{"formula": "Na₂YBiO₄", "sg": "#10", "xc": "DFT-LDA", "computed smallest direct gap [eV]": 2.321}
{"formula": "Ca₄Ga₆O₁₃", "sg": "#217", "xc": "HSE12s", "computed smallest direct gap [eV]": 5.229, "shear modulus (Hill average) [GPa]": 31.26, "Young's modulus (Hill average) [GPa]": 84.78, "elastic constant C11 [GPa]": 133.6, "elastic constant C12 [GPa]": 80.53, "elastic constant C44 [GPa]": 34.87}
{"formula": "rock-salt MgSe", "sg": "#225", "case": "-2% biaxial strain in the (001) plane", "xc": "GGA-PBEsol", "computed smallest direct gap [eV]": 2.626, "observed": "unstrained MgSe (zincblende, F-43m): band gap 4.0 eV"}
{"formula": "Li2SiO3", "sg": "Cc", "xc": "r²SCAN+D3(BJ)-ATM", "computed smallest direct gap [eV]": 6.156}
{"formula": "Cd3Zn3S5Se", "sg": "P3m1", "case": "on the lattice of Mg3Zn3S5Se", "xc": "r²SCAN", "computed smallest direct gap [eV]": 1.905}
{"formula": "Ca₂ScTaO₆", "sg": "#123", "xc": "vdW-DF-cx", "computed smallest direct gap [eV]": 2.923}
{"formula": "PbBrI", "sg": "#11", "case": "+2% biaxial strain in the (100) plane", "xc": "TASK", "computed smallest direct gap [eV]": 3.921}
{"formula": "ZnCdSSe", "sg": "#8", "xc": "HISS", "computed smallest direct gap [eV]": 2.554, "observed": "Cd0.5Zn0.5S0.5Se0.5 (wurtzite, P63mc): band gap 2.45 eV (film, 300 K, optical transmission)"}
{"formula": "Ga2SeTe2", "sg": "Imm2", "xc": "r²SCAN", "computed smallest direct gap [eV]": 1.510, "observed": "Ga2SeTe2 (defect zincblende, vacancies without long-range order, F-43m): band gap 1.27 eV (optical transmission and reflectance)"}
{"formula": "CdSiP₂ chalcopyrite", "case": "at 2 GPa", "xc": "r²SCAN", "computed smallest direct gap [eV]": 1.556, "observed": "CdSiP2 (I-42d) at ambient pressure: smallest direct gap 2.71 eV (300 K, reflectance spectra)"}
{"formula": "ordered MgSe₀.₅Te₀.₅", "sg": "#156", "xc": "DFT-LDA", "computed smallest direct gap [eV]": 1.568}
{"formula": "ordered Mg₀.₅Zn₀.₅O", "sg": "#12", "case": "-3% uniaxial strain along [010]", "xc": "HSE", "computed smallest direct gap [eV]": 4.324, "observed": "Mg0.5Zn0.5O (alloy, P63mc): band gap 4.5 eV (film)"}